DFT results

With r2SCAN+D3(BJ), we obtain for TiSnTaSe6 in P3m1 (biaxially strained by -2% in the (10-10) plane) a unit-cell edge length c of 18.13 Å, a density of 6.693 g/cm³, an average nearest-neighbour interatomic distance of 2.600 Å, a minimum first-shell distance around Ta of 2.605 Å, a maximum distance from Ta to its first-shell neighbors of 2.621 Å and an ε⊥ (normal to the (10-10) plane) of 0.754 %.
Calculations on titanium nitride bromide in R-3m (-3% [11-20] uniaxial strain) with r2SCAN+D3(BJ) yield a unit-cell edge length c of 28.55 Å, a density of 4.949 g/cm³, an average nearest-neighbour interatomic distance of 2.231 Å, a minimum first-shell distance around Ti of 1.988 Å, a maximum distance from Ti to its first-shell neighbors of 2.024 Å and an avg. transverse strain εT of 0.909 %.
Calculations on rutile stannic oxide (biaxially strained by -3.6% in the (100) plane) with HSE yield a unit-cell edge length c of 3.074 Å, a density of 7.146 g/cm³, an average nearest-neighbour interatomic distance of 2.028 Å, a minimum first-shell distance around Sn of 2.028 Å, a maximum distance from Sn to its first-shell neighbors of 2.064 Å and an ε⊥ (normal to the (100) plane) of 4.540 %. Experimentally, unstrained SnO2 (cassiterite, tetragonal, P42/mnm) has a density of 6.992 g/cm³ (X-ray). Experimentally, unstrained SnO2 (rutile, P42/mnm) has a = 4.737, c = 3.186 Å (low temperature).
Calculations on SrMoF6 in I4/m (+2% uniaxial strain along [110]) with r²SCAN yield a unit-cell edge length c of 8.736 Å, a density of 2.908 g/cm³, an average nearest-neighbour interatomic distance of 2.010 Å and an avg. transverse strain εT of 0.008 %.
Calculations on moissanite-6H (silicon carbide) (biaxially strained by -1% in the (10-10) plane) with r²SCAN yield a unit-cell edge length c of 14.96 Å, a density of 3.277 g/cm³, an average nearest-neighbour interatomic distance of 1.873 Å, a minimum first-shell distance around Si of 1.872 Å, a maximum distance from Si to its first-shell neighbors of 1.883 Å and an ε⊥ (normal to the (10-10) plane) of 0.320 %. Experiment gives unstrained SiC (6H, P63mc) a density of 3210 kg/m³ (300 K). Experiment gives unstrained SiC (hexagonal, P63mc) a = 3.073, c = 15.118 Å.
With r²SCAN, we obtain for Ga3N2As in P3m1 (+2% biaxial strain in the (10-10) plane) a unit-cell edge length c of 17.50 Å, a density of 5.740 g/cm³, an average nearest-neighbour interatomic distance of 2.063 Å, a minimum first-shell distance around As of 2.315 Å, a maximum distance from As to its first-shell neighbors of 2.531 Å and an ε⊥ (normal to the (10-10) plane) of -1.370 %.
Calculations on Al3B2As5 in R3m (biaxially strained by -2.4% in the (10-10) plane) with HSE yield a unit-cell edge length c of 45.80 Å, a density of 4.293 g/cm³, an average nearest-neighbour interatomic distance of 2.211 Å, a minimum first-shell distance around B of 2.034 Å, a maximum distance from B to its first-shell neighbors of 2.287 Å and an ε⊥ (normal to the (10-10) plane) of 1.470 %.
With r²SCAN, we obtain for Li2TlBiO4 in I-42m (remark: doubtful: two programs disagree under PBEsol) a unit-cell edge length c of 7.371 Å.
With r²SCAN, we obtain for AgGaGeSe4 in I-4 (-1.2% [100] uniaxial strain) a unit-cell edge length c of 10.56 Å, a density of 5.290 g/cm³, an average nearest-neighbour interatomic distance of 2.425 Å, a minimum first-shell distance around Ag of 2.643 Å, a maximum distance from Ag to its first-shell neighbors of 2.645 Å and an avg. transverse strain εT of 0.379 %. Experimentally, unstrained AgGaGeSe4 (tetragonal, I-42d) has a density of 5.389 g/cm³ (calculated from X-ray cell).
With HSE, we obtain for powellite (calcium molybdate) (biaxially strained by -0.5% in the (110) plane) a unit-cell edge length c of 11.40 Å, a density of 4.247 g/cm³, an average nearest-neighbour interatomic distance of 1.876 Å, a minimum first-shell distance around O of 1.761 Å, a maximum distance from O to its first-shell neighbors of 1.763 Å and an ε⊥ (normal to the (110) plane) of 0.407 %. Experiment gives unstrained CaMoO4 (I41/a) a = 5.23, c = 11.44 Å. Experiment gives unstrained CaMoO4 (powellite (scheelite type), I41/a) a density of 4.256 g/cm³ (298 K, X-ray density, X-ray diffraction).
Calculations on copper(II) oxide in P4_2/mmc (-1.6% [100] uniaxial strain) with r²SCAN yield a unit-cell edge length c of 5.146 Å, a density of 6.202 g/cm³, an average nearest-neighbour interatomic distance of 1.926 Å, a minimum first-shell distance around Cu of 1.923 Å, a maximum distance from Cu to its first-shell neighbors of 1.937 Å and an avg. transverse strain εT of 0.406 %. Measurements on unstrained CuO (monoclinic, C2/c) find a density of 6.4 g/cm³ (298 K).
Calculations on AsOF in Pna2_1 with r2SCAN+D3(BJ) yield a unit-cell edge length c of 4.325 Å, a density of 3.641 g/cm³ and an average nearest-neighbour interatomic distance of 1.770 Å.
With r²SCAN, we obtain for zirconium monotelluride in P-6m2 (biaxially strained by +1.6% in the (10-10) plane) a unit-cell edge length c of 3.931 Å, a density of 7.367 g/cm³, an average nearest-neighbour interatomic distance of 2.938 Å, a minimum first-shell distance around Te of 2.938 Å, a maximum distance from Te to its first-shell neighbors of 2.954 Å and an ε⊥ (normal to the (10-10) plane) of -1.548 %. When unstrained ZrTe (P-6m2) is measured, a = 3.763, c = 3.862 Å (diffraction).
Calculations on RbLiGa2S4 in I-4 (biaxially strained by +3% in the (100) plane) with HSE yield a unit-cell edge length c of 9.399 Å, a density of 3.001 g/cm³, an average nearest-neighbour interatomic distance of 2.443 Å, a maximum distance from Ga to its first-shell neighbors of 2.355 Å and an ε⊥ (normal to the (100) plane) of -2.303 %.
Calculations on Nb3Au2 in I4/mmm (-1.5% [100] uniaxial strain) with r²SCAN yield a unit-cell edge length c of 15.34 Å, a density of 12.68 g/cm³, an average nearest-neighbour interatomic distance of 2.840 Å, a minimum first-shell distance around Au of 2.839 Å, a maximum distance from Au to its first-shell neighbors of 3.429 Å and an avg. transverse strain εT of 0.575 %. As measured, unstrained Nb3Au2 (I4/mmm) has a = 3.38, c = 15.18 Å (diffraction).
With r²SCAN, we obtain for PbTi2SnO6 in Amm2 (biaxially strained by +3.6% in the (001) plane) (remark: doubtful: two programs disagree under PBEsol) a unit-cell edge length c of 8.456 Å.
With HSE, we obtain for InAl3SbAs3 in P3m1 (biaxially strained by -3% in the (10-10) plane) a unit-cell edge length c of 13.30 Å, a density of 4.543 g/cm³, an average nearest-neighbour interatomic distance of 2.461 Å, a minimum first-shell distance around Al of 2.417 Å, a maximum distance from Al to its first-shell neighbors of 2.588 Å and an ε⊥ (normal to the (10-10) plane) of 2.102 %.
With r2SCAN+D3(BJ), we obtain for K2ThBr6 in P-31m (-2% [11-20] uniaxial strain) a unit-cell edge length c of 6.409 Å, a density of 3.688 g/cm³, an average nearest-neighbour interatomic distance of 2.940 Å, a minimum first-shell distance around K of 3.252 Å, a maximum distance from K to its first-shell neighbors of 3.272 Å and an avg. transverse strain εT of 0.648 %.
With HSE, we obtain for tetragonal tungsten(VI) oxide in P4/nmm (biaxially strained by -1.2% in the (100) plane) a unit-cell edge length c of 3.932 Å, a density of 7.041 g/cm³, an average nearest-neighbour interatomic distance of 1.807 Å, a minimum first-shell distance around W of 1.729 Å, a maximum distance from W to its first-shell neighbors of 1.885 Å and an ε⊥ (normal to the (100) plane) of 0.966 %. Measurements on unstrained WO3 (P21/c) find a density of 7.16 g/cm³ (crystalline, approximate). Measurements on unstrained WO3 (α (tetragonal), P4/nmm) find a = 5.25, c = 3.915 Å (phase stable 720 to 900 C).
Calculations on AlBNAs in R3m (biaxially strained by -2% in the (11-20) plane) with r²SCAN yield a unit-cell edge length c of 15.93 Å, a density of 4.389 g/cm³, an average nearest-neighbour interatomic distance of 1.773 Å, a minimum first-shell distance around Al of 1.921 Å, a maximum distance from Al to its first-shell neighbors of 1.939 Å and an ε⊥ (normal to the (11-20) plane) of 0.755 %.
Calculations on Ca2AuCuP2 in P-6m2 (+0.5% biaxial strain in the (10-10) plane) with r²SCAN yield a unit-cell edge length c of 7.959 Å, a density of 5.620 g/cm³, an average nearest-neighbour interatomic distance of 2.624 Å, a minimum first-shell distance around P of 2.390 Å, a maximum distance from P to its first-shell neighbors of 2.403 Å and an ε⊥ (normal to the (10-10) plane) of -0.301 %.
With r²SCAN, we obtain for Tl2ZrF6 in P-3m1 (biaxially strained by +3% in the (0001) plane) (remark: doubtful: two programs disagree under PBEsol) a unit-cell edge length c of 4.673 Å.
With r²SCAN, we obtain for Al7P3As4 in R3m (remark: doubtful: two programs disagree under PBEsol) a unit-cell edge length c of 67.81 Å.
With r²SCAN, we obtain for TiV2MoO6 in R3 (-2.4% biaxial strain in the (11-20) plane) (remark: doubtful) a unit-cell edge length c of 13.96 Å, a density of 5.529 g/cm³ and an ε⊥ (normal to the (11-20) plane) of 3.421 %.
With HSE, we obtain for Be5STe4 in R3m (+2% biaxial strain in the (10-10) plane) a unit-cell edge length c of 48.39 Å, a density of 4.580 g/cm³, an average nearest-neighbour interatomic distance of 2.336 Å, a minimum first-shell distance around Te of 2.406 Å, a maximum distance from Te to its first-shell neighbors of 2.476 Å and an ε⊥ (normal to the (10-10) plane) of -0.981 %.
Calculations on Hf2Co in I4/mcm with r²SCAN yield a unit-cell edge length c of 5.514 Å, a density of 12.95 g/cm³, an average nearest-neighbour interatomic distance of 2.675 Å and an avg. distance from Hf to its 4 NNs of 2.675 Å.
Calculations on RbNa2P in R-3m with HSE (remark: doubtful: two programs disagree under PBEsol) yield a unit-cell edge length c of 17.10 Å.
Calculations on Au3Hg2 in I4/mmm with r²SCAN (remark: doubtful) yield a unit-cell edge length c of 20.58 Å.
With r²SCAN, we obtain for Al7N2P4As in R3m (remark: doubtful: two programs disagree under PBEsol) a unit-cell edge length c of 63.65 Å.
Calculations on indium(III) sulfide in R-3c (biaxially strained by -0.5% in the (10-10) plane) with HSE yield a unit-cell edge length c of 17.58 Å, a density of 4.915 g/cm³, an average nearest-neighbour interatomic distance of 2.553 Å, a minimum first-shell distance around In of 2.551 Å, a maximum distance from In to its first-shell neighbors of 2.711 Å and an ε⊥ (normal to the (10-10) plane) of 0.508 %. As measured, unstrained In2S3 (R-3c) has a = 6.561, c = 17.57 Å (diffraction). As measured, unstrained In2S3 (β, I41/amd) has a density of 4.63 g/cm³ (300 K).
With r²SCAN, we obtain for Li2GeSeTe in P2_1/m (remark: doubtful: two programs disagree under PBEsol) a unit-cell edge length c of 10.01 Å.
With r²SCAN, we obtain for Zn2Hg4Se5Te in P3m1 (biaxially strained by +3% in the (10-10) plane) a unit-cell edge length c of 21.99 Å, a density of 6.961 g/cm³, an average nearest-neighbour interatomic distance of 2.609 Å, a minimum first-shell distance around Te of 2.701 Å, a maximum distance from Te to its first-shell neighbors of 2.817 Å and an ε⊥ (normal to the (10-10) plane) of -3.158 %.